When an isolated sheet of PbFI (under an in-plane biaxial strain of -0.75%) is calculated with SevenNet-l3i5 (machine-learned potential), the lowest zone-centre optic mode frequency (negative when imaginary) is 37.95 cm⁻¹. When LuGaPAs (Pmm2, no. 25) (-0.8% biaxial strain parallel to (010)) is calculated with PBEsol, the atomic volume is 25.3 A^3/atom. We ran HSE06@PBE on 2H-gallium(II) sulfide (ε_biax = +4.5% in the (0001) plane, all other strains zero) and found that its calculated band-gap energy is 1.58 eV. Experimentally, unstrained GaS (P63/mmc) has a band gap of 2.5 eV. When YAlN2 (P4/mmm) is calculated with GW (G0W0@PBE), the calculated lowest direct band-gap energy E_dir is 1.218 eV. We ran PBE0 on HfZrCl4F4 (P2, no. 3) and found that its calculated lowest direct band-gap energy E_dir is 6.168 eV. When PtPd2NiGe4 (Pm, no. 6) (-1.5% biaxial strain parallel to (001)) is calculated with PET-OMAD-S (machine-learned potential), the atomic volume is 15.1 A^3/atom. We ran PBEsol on Al8P7As (Cm, no. 8) (ε_biax = +2% in the (010) plane, all other strains zero) (remark: doubtful) and found that its conduction-band effective mass is 0.20 m_e. When WSiC2 (P3m1, no. 156) (-1% biaxial strain parallel to (0001)) is calculated with PBEsol, the atomic volume is 11.3 A^3/atom. We ran PBE+rVV10L on SnWSe4 (P-6m2, no. 187) and found that its DOS near E_F (about ±0.2 eV) is 0.312 states/eV per atom. We ran PBE on epsilon-cobalt monosilicide and found that its bulk modulus is 214 GPa. When it is measured, the bulk modulus is 207 GPa. We ran PET-OMat-S (machine-learned potential) on BeGeP2 (I-42d) (+1.5% uniaxial strain along [001]) and found that its lowest zone-centre optic mode frequency (negative when imaginary) is 137.5 cm⁻¹. We ran PBEsol on NbAs (I41md) (on the lattice of NbP) and found that its modulus of rigidity (Hill average) is 110.2 GPa, its isotropic Young's modulus in the Voigt–Reuss–Hill (VRH) scheme is 291.0 GPa, its elastic stiffness c11 is 411.7 GPa, its elastic stiffness c12 is 251.6 GPa, its elastic stiffness c13 is 209.4 GPa and its elastic stiffness c33 is 312.1 GPa. When LuScPCl (R3m, no. 160) is calculated with PBE, the calculated band-gap energy is 0.00 eV. We ran PBEsol on InAl2As3 (P3m1) (+1.6% uniaxial strain along [0001]) (remark: without LO-TO splitting) and found that its ω_max(Γ) is 356 cm⁻¹. When TiZrS4 (P3m1, no. 156) is calculated with PBE+D3(BJ), the E_form is -1.50 eV atom⁻¹. We ran PBEsol on MnFeNi6 (P4/mmm, no. 123) (+2.4% biaxial strain parallel to (110)) and found that its strain perpendicular to the (110) plane is -1.389 %.